At the DFT-PBEsol level, a neutral vacancy on the Hf sublattice in rhombohedral ScHf2Fe9 (space group R-3m, rhombohedral) (36 atoms per supercell, pure elements as reference) (remark: doubtful: it relaxed to a cell whose proportions differ from the given one's by over 8%) shows an E_f of 4.1 eV.
According to DFT-PBEsol, the (10-10) surface of SrZn2 (space group P63/mmc) (10.0 Å film) has a work function of 2.5 eV.
At the MACE-MPA-0 (machine-learned potential) level, a neutral H interstitial in trigonal NbVI6 (space group P-31m, trigonal) (24 atoms per supercell, pure elements as reference) (remark: doubtful: it includes the strain energy of another functional's geometry) shows an E_f of 2.1 eV.
According to hybrid DFT (HSE06), hexagonal TaN (space group P6_3/mmc, hexagonal) has a mean atomic volume of 10 Å³ per atom. In the lab, it shows a volume of 9.89 Å³/atom (diffraction).